Computed values

We ran GW (G0W0@LDA) on ordered AlP0.5As0.5 [P3m1] and found that its calculated energy band gap is 2.23 eV.
When CCa4I2Se [C2/m] (on the lattice of Ca4CTeI2) is calculated with PBE, the avg. NN distance rNN is 2.817 angstrom and the average of the 6 shortest interatomic distances from the Se site is 3.058 angstrom.
When Mo2NbS8Ti [P3m1] (+1% biaxial strain in the (0001) plane) is calculated with PBE+D3(BJ), the mean atomic volume is 18.1 Å³ per atom.
When rhodium sesquioxide [R-3c] (+1.5% biaxial strain in the (10-10) plane) is calculated with revTPSS, the effective mass of electrons is 2.34 m₀.
When Mn4P [Pm-3m] is calculated with PBE (remark: not the ground state), the lowest optical phonon frequency at Γ (imaginary shown as negative) is -122.7 1/cm.
When tetragonal rutile stannic oxide is calculated with PBEsol, the bulk modulus is 191 GPa. Experimentally, SnO2 (P42/mnm) has a bulk modulus of 205 GPa.
We ran PBE on Cs2TlBiI6 [Fm-3m] and found that its formation energy is -1.07 eV atom⁻¹.
When GdPd9P5 [P63/mmc] is calculated with PBE+U, the maximum site-projected spin moment is 6.960 Bohr magnetons.
When ordered W0.5Mo0.5Al5 [P312] (+1% biaxial strain in the (10-10) plane) is calculated with EAM (force field), the energy relative to the unstrained structure is 1.020 meV per atom and the direction-averaged in-plane stress σip (positive for tension) is 0.953 GPa.
We ran PBEsol on rhombohedral elemental bismuth [R-3m] (remark: doubtful) and found that its DOS within ~0.4 eV of EF is 0.193 states/eV per atom.
When LuO3Y [P3m1] (+2% biaxial strain in the (11-20) plane, other dimensions held) is calculated with PBE, the calculated energy band gap is 4.00 eV.
We ran PBEsol on AuAgHg2 [Pmm2] and found that its formation energy is 0.02 eV atom⁻¹.
When ordered InTe0.5Se0.5 [P3m1] is calculated with r2SCAN, the effective mass of electrons is 0.10 m₀.
We ran PBE on Co3Ni2Si10 [C2/m] (-1.2% biaxial strain in the (001) plane) and found that its longest Ni–neighbour distance in the first coordination sphere is 2.365 angstrom and its relative change in the (001) interplanar spacing is 1.257 %.
We ran PBE on HfZrGeSiO8 [I-4] (-0.8% biaxial strain in the (001) plane) and found that its mean atomic volume is 10.3 Å³ per atom.
When Ga3Al2P5 [Imm2] is calculated with HSE06@PBE, the calculated minimum direct energy gap is 2.405 eV.
When GeC [P63/mmc] is calculated with HSE06@PBE, the calculated minimum direct energy gap is 1.077 eV.
We ran HSE06@PBE on calcium carbodiimide [R-3m] (+1.5% shear strain between [0001] and [1-100]) and found that its calculated energy band gap is 4.74 eV.
We ran PBEsol on HgIn [R-3m] and found that its mean atomic volume is 24.4 Å³ per atom. In experiments on it, the volume is 24.34 Å³/atom (diffraction).
When AlGaInP3 [P3m1] (-2.25% uniaxial strain along [1-100], other dimensions held) is calculated with GFN1-xTB (tight binding), the energy relative to the unstrained structure is 4.495 meV per atom and the applied uniaxial stress (σ > 0 for tension) is -2.824 GPa.
When AlLa2O6Sc [P4/mmm] (at 2.5 GPa) is calculated with AM05, the calculated minimum direct energy gap is 2.870 eV.
We ran PBEsol on C3Ge5 [Cm] (+3% biaxial strain in the (001) plane) and found that its DOS within ~0.2 eV of EF is 0.114 states/eV per atom and its direction-averaged in-plane stress σip (positive for tension) is 6.006 GPa.
When CsCl-type lead(II) telluride is calculated with PBE, the theoretical density is 8.788 g/cc, the avg. NN distance rNN is 3.451 angstrom, the cell parameter a is 3.985 angstrom and the min. NN distance for Pb is 3.451 angstrom. Experimentally, PbTe (NaCl-type, Fm-3m) has a density of 8.219 g/cm³.
We ran PET-MAD-S 1.6 (machine-learned potential) on gamma-trisilicon tetranitride [Fd-3m] and found that its mean atomic volume is 8.2 Å³ per atom. As measured, Si3N4 (P63/m) has a volume of 10.39 Å³/atom (150 K, diffraction).
We ran r2SCAN on Al3Co2LiO8 [R3m] and found that its magnetic moment per atom is 0.24 μ_B/atom.
We ran MACE-MPA-0 (machine-learned potential) on Pb3S2Se3Sn2 [R3m] (-1.5% biaxial strain in the (001) plane) and found that its energy relative to the unstrained structure is 3.003 meV per atom and its direction-averaged in-plane stress σip (positive for tension) is -0.859 GPa.
When a sheet of ZrSe2 (+2.4% uniaxial strain along a shortest lattice vector) is calculated with PBEsol, the lowest optical phonon frequency at Γ (imaginary shown as negative) is 101.6 1/cm.
When Hg2SeSnTe2 [P-3m1] is calculated with LDA, the mean atomic volume is 26.0 Å³ per atom.
When tetragonal lanthanum carbide (+1.6% uniaxial strain along [001]) is calculated with PBEsol, the lowest optical phonon frequency at Γ (imaginary shown as negative) is 295.9 1/cm.
When YAH (yttrium monoaluminate) (+3% biaxial strain in the (11-20) plane) is calculated with PBEsol, the calculated minimum direct energy gap is 3.580 eV.
When a 2D sheet of cuprous chloride is calculated with HSE06, the calculated energy band gap is 3.31 eV.
When AlIn2N4Sc [Cm] (+2% uniaxial strain along [100], other dimensions held) is calculated with r2SCAN, the effective mass of electrons is 0.20 m₀.